Simulation summary

tetragonal perovskite PbTiO3, substitutional erbium impurity at the titanium site, 1 in 8 / HSE06 / calculated gap between filled and empty levels: 0.000 eV
cubic C6 Cs2 Fe1 Mg1 N6 [#225], neutral carbon monovacancy, 32-atom cell / DD-PBE0 / calculated widest gap near the Fermi level: 6.062 eV / calculated gap between filled and empty levels: 6.062 eV / net spin moment of the cell: 2 μB / largest spin moment on one atom: 1.283 μB
trigonal As2 Ge2 Te5 [#164], substitutional silver impurity at the tellurium site (next to 3 As), 1 in 20 / LAK (remark: doubtful: it includes the strain energy of another functional's geometry) / substitution energy: 1.01 eV
Hf4FeSi [P4/mcc], (101) surface, 4.1 Å film / GAM (remark: doubtful: it includes the strain energy of another functional's geometry) / surface energy: 2.49 J/m2
tetragonal Ge3 Ru4 V1 [#139] / r2SCAN (remark: doubtful) / spin polarisation near the Fermi level: 60.14 %
tetragonal Mg1 Sc2 Zn1 [#99] / PBEsol / calculated band gap: 0.00 eV
face-centered cubic Ir (311), 13.9 Å film / r2SCAN / mean distance to the nearest neighbour: 2.642 Å / distance between the film's outermost nuclei: 12.37 Å / shortest distance between two atoms: 2.595 Å
monoclinic Cd3 Ga2 Ge1 O8 [#8], neutral cadmium monovacancy (site 3 of 3), 28-atom cell, from the pure elements / LDA (remark: doubtful: it includes the strain energy of another functional's geometry) / defect formation energy: 5.92 eV
monoclinic Al2 In3 N3 P2 [#8] / r2SCAN / lattice constant a: 18.58 Å / lattice constant b: 3.610 Å / lattice constant c: 5.134 Å / density: 4.994 g/cm³ / mean distance to the nearest neighbour: 2.091 Å / β of the conventional cell: 104.0 °
orthorhombic In1 Zr5 (010) [#65], 13.6 Å film / HSE06 / calculated band gap: 0.00 eV
tetragonal Mo1 Ni2 Ru2 [#107], substitutional lead impurity at the molybdenum site, 1 in 5 / PET-OMAD-S (machine-learned potential) / substitution energy: 1.64 eV
Hf3Zr2Ge3 [P63/mcm], In substituting for Ge, 1 in 12 / OFR2 (remark: doubtful: it includes the strain energy of another functional's geometry) / substitution energy: 1.60 eV
rhombohedral Ni1 Si2 Sr1 [#166] / LDA / density of states within about 0.2 eV of the Fermi level: 0.321 states/eV per atom / mean Fermi velocity: 6.302 10⁵ m/s
tetragonal Ni1 Rh1 V1 Zn1 [#99] / PET-OMat-S (machine-learned potential) / energy of formation: -0.30 eV/atom
AuAg5Te8 [I-4] / HISS+SOC (remark: doubtful) / calculated gap between filled and empty levels: 0.142 eV
rhombohedral Ge1 Si5 (0001) [#155], 12.7 Å film, hydrogen-capped / PBEsol / surface energy relative to the bulk and H2 molecules: 0.187 J/m²
monoclinic N3 W2 [#8], substitutional tin impurity at the tungsten site (site 1 of 3), 1 in 12 / r2SCAN / substitution energy: 7.68 eV
beta-Ga2Se3 [Cc], Bi substituting for Se (site 2 of 3), 1 in 30 / r²SCAN+D3(BJ)+SOC (remark: doubtful: it includes the strain energy of another functional's geometry) / substitution energy: 2.13 eV
ZrNbSn2S8 [Pm], Al substituting for Sn (site 2 of 2), 1 in 8 / PET-OMAD-S (machine-learned potential) (remark: doubtful: it includes the strain energy of another functional's geometry) / substitution energy: -1.14 eV
trigonal Cl6 K1 Na1 Os1 [#149], substitutional zinc impurity at the sodium site, 1 in 6 / r²SCAN+rVV10 / net spin moment of the cell: 11 μB / largest spin moment on one atom: 1.334 μB
Ag1 Au4 Sn1, (010) thin film, about 13 Å thick (on the ordered crystal's own axes), with Co for the outermost Au / HSE06 (remark: doubtful) / work function: 4.33 eV
monoclinic Al2 Mg2 Zn3 (110) [#12], 11.1 Å film / HSE06 / calculated band gap: 0.00 eV
Co2Pt2Ni7 [C2/m] / PET-OMat-S (machine-learned potential) / energy of formation: -0.04 eV/atom
RbH4VO2F4 [C2/c] / r2SCAN / lattice constant a: 11.96 Å / lattice constant b: 6.283 Å / lattice constant c: 9.123 Å
tetragonal Bi4 Ni1 (100) [#125], 13.0 Å film / PBEsol / mean distance to the nearest neighbour: 2.698 Å / distance between the film's outermost nuclei: 11.89 Å / shortest distance between two atoms: 2.610 Å
rhombohedral In1 S2 Sc1 [#166], substitutional lead impurity at the indium site, 1 in 7 / SCAN0 (remark: doubtful) / net spin moment of the cell: 0.250 μB / largest spin moment on one atom: 0.061 μB
cubic Pt1 Rh1 Si1 [#216], substitutional zinc impurity at the platinum site, 1 in 8 / r²SCAN+SOC / substitution energy: 0.99 eV
trigonal Al2 Ga1 P3 [#156], neutral phosphorus monovacancy (next to 4 Al), 24-atom cell, from the pure elements / LDA / defect formation energy: 3.98 eV
monoclinic Al1 In2 Sr2 [#12], neutral strontium self-interstitial, 30-atom cell, from the pure elements / r2SCAN / defect formation energy: 1.43 eV
GaAl3N4 [P-4m2], Hg substituting for Al (site 2 of 2), 1 in 24 / HSE06 / calculated widest gap near the Fermi level: 3.206 eV / calculated gap between filled and empty levels: 0.514 eV / net spin moment of the cell: 1 μB / largest spin moment on one atom: 0.164 μB; vs experiment: GaAl3N4 (alloy, P63mc): band gap = 5.2 eV (film, doped, 295 K, photoluminescence)
beta-ZnP2, substitutional bismuth impurity at the phosphorus site (site 1 of 4), 1 in 32 / HSE12 (remark: doubtful: the cell isn't fully relaxed) / calculated widest gap near the Fermi level: 1.296 eV / calculated gap between filled and empty levels: 1.296 eV; vs experiment: undoped ZnP2 (beta, monoclinic, P21/c): band gap = 1.6 eV (exciton optical spectroscopy)
rhombohedral As2 Au3 K3 [#166], substitutional lead impurity at the gold site, 1 in 12 / PBEsol / substitution energy: 1.58 eV